Q: What does DFT (r2SCAN) give for the (101) Tb4N3 surface (I4/mmm)?
A: The work function is 2.50 eV.

Task: estimate the DFT (r2SCAN) result for Ca5GeSi2 (I4/mcm).
Answer: bulk modulus 43 GPa

Task: estimate the r2SCAN+rVV10 result for cubic Rb3Bi.
Answer: shear modulus 7 GPa and Young's modulus 17 GPa

Task: estimate the the bands' velocities (r2SCAN, with PBEsol's spin-orbit correction) result for Zr6PdBi2 (P-62m).
Answer: plasma energy in r2SCAN, with any correction for spin-orbit coupling 3.14 eV

Task: estimate the DFT (r2SCAN) result for Hf2Ti2C3 (C2/m).
Answer: formation energy -0.96 eV/atom

Task: estimate the DFT (r2SCAN) result for the (100) perovskite Ti3AlC surface.
Answer: surface energy 2.07 J/m2

Q: What does DFT (r2SCAN) give for the (105) Fe3Pd8 surface (I4/mmm)?
A: The surface energy is 1.81 J/m2.

Q: What does DFT (r2SCAN) give for the (331) surface of Ho2Pd6Be (Fm-3m)?
A: The work function is 4.17 eV.

Q: What does DFT (r2SCAN) give for PrCoSb2 (P4/nmm)?
A: The formation energy is -0.68 eV/atom.

Q: What does DFT (r2SCAN) give for the (110) CaZr2Ir2 surface (I4/mmm)?
A: The work function is 3.61 eV.

Task: estimate the DFT (r2SCAN) result for BaScO3 (Pm-3m).
Answer: largest atomic moment 0.34 μB, magnetisation 0.16 T, size of the spin polarisation at Fermi level 100 % and lead of parallel spins over the best other order 24 meV per magnetic atom

Q: What does Boltzmann equation in r2SCAN give for Ti3SiO8 (P-43m)?
A: The share of the lattice thermal conductivity that is tunnelling between modes at 300 K by the Boltzmann equation in r2SCAN is 26.71 %, the ratio of the best direction's lattice thermal conductivity to the worst's at 300 K by the Boltzmann equation in r2SCAN is 1.00, the lattice thermal conductivity in its worst direction at 300 K by the Boltzmann equation in r2SCAN is 3.75 W/(m K), the mean width of the phonons, as a share of their frequency, at 300 K by the Boltzmann equation in r2SCAN is 4.63 %, the mean lattice thermal conductivity at 300 K by the Boltzmann equation in r2SCAN is 3.75 W/(m K) and the mean lattice thermal conductivity in r2SCAN at 300 K in grains of 20 nm is 3.12 W/(m K).

Q: What does DFT (r2SCAN) give for Ba2NiReO6 (Fm-3m) (remark: the magnetic order is undecided)?
A: The magnetic moment is 0.30 μB/atom.
In the lab, it shows a saturation moment per atom of 0.1 μB.

Task: estimate the r2SCAN+rVV10 result for KSrN4 (C2/m).
Answer: shear modulus 24 GPa and Young's modulus 61 GPa

Q: What does r2SCAN+U give for SrAu2O4 (I41/a)?
A: The magnetic moment is 0.00 μB/atom.

Q: What does DFT (r2SCAN) give for the (001) ordered W0.25Mo0.75 surface (Ibam) (remark: perhaps lowered by a distortion)?
A: The surface energy is 2.53 J/m2.

Task: estimate the r2SCAN, for one domain at 0 K result for Ga3SiCN3 (Pmn21).
Answer: size of the longitudinal piezoelectric coefficient d along c 1.7 pC/N

Q: What does phonons at Γ and the response to a field (r2SCAN) give for RbZn(SO4)Cl (P21/c)?
A: The static permittivity, as AMSET was given it is 5.7 and the polar phonon's effective energy is 27 meV.

Task: estimate the hybrid DFT (HSE06) result for Ba2AgScO4 (P4/mmm).
Answer: computed band gap 3.21 eV

Q: What does derived from AMSET without the carriers' screening of phonons (r2SCAN's bands fitted to HSE06's, with spin-orbit coupling), and from the phonons' Boltzmann equation (r2SCAN) give for Hf2N2S (Immm)?
A: The peak figure of merit with holes at 600 K for the lattice scaled from 300 K is 0.0449.

Q: What does HSE06 with spin-orbit coupling where it matters give for Ag2MoCl6 (R-3) (remark: without spin-orbit coupling)?
A: The electron effective mass is 1.61 m_e.

Task: estimate the r2SCAN, for the best-conducting or the mean polarisation result for Tm3Ni3Al (Cmcm) (remark: above a zero of ε1 at 5.77 eV that is too damped to count).
Answer: energy of the lowest plasmon for the best-conducting or the mean polarisation 14.67 eV

Q: What does r2SCAN+rVV10 give for the (201) surface of As2OS2 (P4/nmm) (remark: perhaps lowered by a distortion)?
A: The surface energy is 0.24 J/m2.

Q: What does an optimally tuned hybrid give for calcium cyanate (R3c)?
A: The computed band gap is 6.42 eV.